First-principles data

Calculations on rhombohedral Pb$_{5}$SeTe$_{4}$ (space group R3m) with r2SCAN yield a density of 6.102 g/cm³, a mean distance to the nearest neighbour of 2.995 Å, a lattice constant a of 4.375 Å, a lattice constant c of 80.06 Å and a mean distance from the Pb site to its 4 nearest neighbours of 3.179 Å.

Calculations on monoclinic Al$_{5}$P$_{3}$As$_{2}$ (space group C2) with r2SCAN yield a density of 2.925 g/cm³, a mean distance to the nearest neighbour of 2.390 Å, a lattice constant a of 12.42 Å, a lattice constant b of 5.557 Å, a lattice constant c of 8.784 Å and a β of the conventional cell of 135.0 °.

Calculations on orthorhombic InAlP$_{2}$ (space group Pmn2$_{1}$) with r2SCAN yield a density of 3.683 g/cm³, a mean distance to the nearest neighbour of 2.409 Å, a lattice constant a of 4.011 Å, a lattice constant b of 6.966 Å and a lattice constant c of 6.576 Å.

Calculations on tetragonal W$_{2}$TiB$_{2}$ (space group P4/mbm) with r2SCAN yield a density of 12.90 g/cm³, a mean distance to the nearest neighbour of 2.185 Å, a lattice constant a of 5.973 Å, a lattice constant c of 3.154 Å and a mean distance from the Ti site to its 4 nearest neighbours of 2.413 Å.

Calculations on Mo5IrAl2 (space group P-4m2) with r2SCAN yield a density of 10.03 g/cm³, a mean distance to the nearest neighbour of 2.529 Å, a lattice constant a of 4.906 Å, a lattice constant c of 4.992 Å and a mean distance from the Ir site to its 14 nearest neighbours of 2.867 Å.

With r2SCAN, we obtain for orthorhombic W$_{2}$Ti (space group Cmcm) a density of 14.46 g/cm³, a mean distance to the nearest neighbour of 2.669 Å, a lattice constant a of 3.152 Å, a lattice constant b of 13.33 Å, a lattice constant c of 4.542 Å and a mean distance from the Ti site to its 8 nearest neighbours of 2.768 Å.

Calculations on L21 MgSnNi$_{2}$ with r2SCAN yield a density of 7.582 g/cm³, a mean distance to the nearest neighbour of 2.646 Å, a lattice constant a of 6.110 Å and a mean distance from the Sn site to its 8 nearest neighbours of 2.646 Å. In experiments on it, a = 6.05 Å.

Calculations on cubic RhNiAl$_{2}$ (space group Fm$\bar{3}$m) with PBEsol yield a density of 7.120 g/cm³, a mean distance to the nearest neighbour of 2.537 Å, a lattice constant a of 5.859 Å and a shortest distance from Rh to another atom of 2.537 Å.

With HSE06, we obtain for triclinic Al$_{3}$In$_{2}$P$_{4}$Sb (space group P1) a density of 3.853 g/cm³, a mean distance to the nearest neighbour of 2.437 Å, a lattice constant a of 5.781 Å, a lattice constant b of 7.039 Å, a lattice constant c of 7.057 Å and a mean distance from In to its 4 nearest neighbours of 2.588 Å.

With r2SCAN, we obtain for monoclinic Zr$_{4}$Cu$_{3}$PdAl$_{4}$ (space group P2/m) a density of 6.465 g/cm³, a mean distance to the nearest neighbour of 2.717 Å, a lattice constant a of 5.205 Å, a lattice constant b of 5.258 Å, a lattice constant c of 7.225 Å and a β of the conventional cell of 90.08 °.

Calculations on rhombohedral Al$_{6}$TeO$_{12}$ (space group R$\bar{3}$) with PBEsol yield a density of 4.603 g/cm³, a mean distance to the nearest neighbour of 1.877 Å, a lattice constant a of 8.641 Å, a lattice constant c of 8.058 Å and a mean distance from the Al site to its 7 nearest neighbours of 2.060 Å.

Calculations on tetragonal Lu$_{4}$Cu$_{4}$O$_{4}$SSe$_{3}$ (space group P4mm) with PBEsol yield a density of 8.883 g/cm³, a mean distance to the nearest neighbour of 2.291 Å, a lattice constant a of 5.328 Å, a lattice constant c of 8.474 Å and a mean distance from the Lu site to its 4 nearest neighbours of 2.180 Å.

With r2SCAN, we obtain for Ir2NiCoAl4 (space group Cmmm) a density of 10.13 g/cm³, a mean distance to the nearest neighbour of 2.505 Å, a lattice constant a of 5.897 Å, a lattice constant b of 11.54 Å, a lattice constant c of 2.939 Å and a mean distance from the Co site to its 8 nearest neighbours of 2.478 Å.

Calculations on SiGeN2O (space group P1) with r2SCAN yield a density of 3.936 g/cm³, a mean distance to the nearest neighbour of 1.702 Å, a lattice constant a of 5.278 Å, a lattice constant b of 5.452 Å, a lattice constant c of 5.678 Å and a mean distance from Ge to its 4 nearest neighbours of 1.816 Å.

With r2SCAN, we obtain for orthorhombic In$_{2}$GaAlSb$_{4}$ (space group Pmm2) a density of 5.263 g/cm³, a mean distance to the nearest neighbour of 2.735 Å, a lattice constant a of 4.495 Å, a lattice constant b of 4.500 Å, a lattice constant c of 12.69 Å and a mean distance from the Sb site to its 4 nearest neighbours of 2.753 Å.

Calculations on wolframite-type scandium tantalate with r2SCAN yield a density of 6.891 g/cm³, a mean distance to the nearest neighbour of 1.952 Å, a lattice constant a of 4.807 Å, a lattice constant b of 5.690 Å, a lattice constant c of 5.111 Å and a β of the conventional cell of 91.41 °.

With r2SCAN, we obtain for tetragonal SrBe$_{2}$N$_{2}$ (space group I4/mcm) a density of 3.735 g/cm³, a mean distance to the nearest neighbour of 1.861 Å, a lattice constant a of 5.600 Å, a lattice constant c of 7.581 Å and a mean distance from the Sr site to its 16 nearest neighbours of 2.862 Å. In experiments on it, a = 5.621, c = 7.551 Å (diffraction).

With r2SCAN, we obtain for Mn4CN (space group Fdd2) a density of 6.587 g/cm³, a mean distance to the nearest neighbour of 1.947 Å, a lattice constant a of 8.947 Å, a lattice constant b of 9.637 Å, a lattice constant c of 5.749 Å and a mean distance from N to its 6 nearest neighbours of 1.958 Å.

With r2SCAN, we obtain for NaSbSSe (space group R3m) a density of 4.308 g/cm³, a mean distance to the nearest neighbour of 2.839 Å, a lattice constant a of 4.006 Å, a lattice constant c of 21.28 Å and a mean distance from the Sb site to its 6 nearest neighbours of 2.829 Å.

Calculations on monoclinic AuInSn (space group P2/m) with PBEsol yield a density of 10.54 g/cm³, a mean distance to the nearest neighbour of 2.931 Å, a lattice constant a of 6.491 Å, a lattice constant b of 3.095 Å, a lattice constant c of 6.981 Å and a β of the conventional cell of 104.7 °.

Calculations on orthorhombic In$_{3}$AlN$_{3}$As (space group Pmm2) with r2SCAN yield a density of 5.993 g/cm³, a mean distance to the nearest neighbour of 2.148 Å, a lattice constant a of 3.515 Å, a lattice constant b of 3.704 Å, a lattice constant c of 10.39 Å and a mean distance from the N site to its 4 nearest neighbours of 2.152 Å.

With r2SCAN, we obtain for trigonal V$_{2}$SiMoC$_{4}$ (space group P3m1) a density of 4.959 g/cm³, a mean distance to the nearest neighbour of 1.918 Å, a lattice constant a of 3.146 Å, a lattice constant c of 10.71 Å and a mean distance from the V site to its 4 nearest neighbours of 1.950 Å.

With r2SCAN, we obtain for monoclinic TaNbPt$_{2}$Pd$_{8}$ (space group C2/m) a density of 13.73 g/cm³, a mean distance to the nearest neighbour of 2.734 Å, a lattice constant a of 7.870 Å, a lattice constant b of 7.950 Å, a lattice constant c of 6.179 Å and a β of the conventional cell of 108.6 °.

Calculations on InZnRhO4 (space group Imma) with HSE06 yield a density of 6.982 g/cm³, a mean distance to the nearest neighbour of 2.032 Å, a lattice constant a of 6.125 Å, a lattice constant b of 6.208 Å, a lattice constant c of 8.683 Å and a mean distance from In to its 6 nearest neighbours of 2.149 Å.